Simulation summary

| compound | symmetry | system | functional | remark | atomic volume [Å3/atom] | expt. |
|---|---|---|---|---|---|---|
| B20 MnSi | P213 | - | revTPSS | - | 11.1 | volume 11.82 Å³/atom (diffraction) |
| Mo₂TaB₂ | P4/mbm, tetragonal | under biaxial strain of +2.4% in the (001) plane | HISS | - | 12.0 | - |
| YHCl₂ | P6₃/mmc, hexagonal | +1% strain applied along the [11̄00] axis | r²SCAN+D3(BJ) | - | 19.7 | - |
| Zn₂Co₂La | I4/mmm, tetragonal | - | HSE06 hybrid DFT | doubtful: a missing or small moment may come from starting with too little spin, or none | 16.8 | - |